ordered Mg0.5Zn0.5O (#31) was studied in GW (G0W0@PBE), where its calculated electronic band gap equals 3.33 eV. In experiments on Mg0.5Zn0.5O (alloy, P63mc), the band gap is 4.5 eV (film). O3SnZn (#62) was studied in PBE, where its calculated electronic band gap equals 1.09 eV. In experiments on O3SnZn (phase not stated), the band gap is 3.5 eV (1e+20 carriers per cm³). Within HSE06@PBE, B2MgO6Zr (#148) (-0.75% (0001) biaxial strain) is found to have a calculated electronic band gap of 6.50 eV. Within HSE06, a sheet of S4SnZr is found to have a calculated electronic band gap of 1.14 eV. Within PBEsol, ZnTe (F-43m) (+3% biaxial strain in the (001) plane) is found to have a calculated electronic band gap of 0.99 eV. In experiments on unstrained ZnTe (F-43m), the band gap is 2.26 eV (298 K). Within PBE0, ordered GaTe0.5Se0.5 (#164) is found to have a calculated electronic band gap of 1.80 eV. In the lab, GaTe0.5Se0.5 (alloy, monoclinic, C2/m) shows a band gap of 1.8 eV (nanostructure, photoluminescence). zinc-blende GaP (F-43m) was studied in r²SCAN, where its calculated electronic band gap equals 1.85 eV. Experimentally, GaP (F-43m) has a band gap of 2.3 eV (zincblende, 300 K). Al2AsSb (R3m) was studied in PBE0, where its calculated electronic band gap equals 1.74 eV. S4Se2Sn2Ti (#156) was studied in HSEsol, where its calculated electronic band gap equals 0.75 eV. Within HSE06@PBE, HPbOCl (Pnma) is found to have a calculated electronic band gap of 4.33 eV. O6SnZr2 (#5) was studied in HSE06+D3(BJ)-ATM, where its calculated electronic band gap equals 5.44 eV. Within PBE, HgPb3Te4 (#160) is found to have a calculated electronic band gap of 0.44 eV.